Y₁₆Si₄₈N [P4mm, no. 99], spin-paired calculation by DFT-r2SCAN -> atomic volume 17.5 Å3/atom
La₅AgSe₈ [I-4, no. 82] by r²SCAN+rVV10 -> atomic volume 26.3 Å3/atom
andalusite (Al₂SiO₅) by DFT-r2SCAN -> atomic volume 10.7 Å3/atom; vs observed: volume = 10.69 Å³/atom (diffraction)
YCu₄Si₂ [P4₂/mnm, no. 136] by DFT-r2SCAN -> atomic volume 14.3 Å3/atom
Li2Ti2Sb2O [I4/mmm] by DFT-r2SCAN -> atomic volume 17.9 Å3/atom
zinc-blende InAs [F-43m] by r²SCAN+rVV10 -> atomic volume 28.1 Å3/atom; vs observed: volume = 27.79 Å³/atom (diffraction)
CaRhO3 [Cmcm] by DFT-r2SCAN -> atomic volume 11.1 Å3/atom
(H₃O)₂HfF₆ [P-1, no. 2], spin-paired calculation by r²SCAN+rVV10 -> atomic volume 10.2 Å3/atom
ZnTa2N4 [Cc], no spin by DFT-r2SCAN -> atomic volume 12.0 Å3/atom
ThCo₃Si₂ [P6/mmm, no. 191] by DFT-r2SCAN -> atomic volume 14.1 Å3/atom
Sc3GaN4 [Pm-3m] by r²SCAN+rVV10 -> atomic volume 10.9 Å3/atom
chromium monoarsenide (CrAs) [Pnma, no. 62], spin-paired calculation by DFT-r2SCAN -> atomic volume 13.9 Å3/atom; vs observed: CrAs (Pnma): volume = 15.57 Å³/atom (diffraction)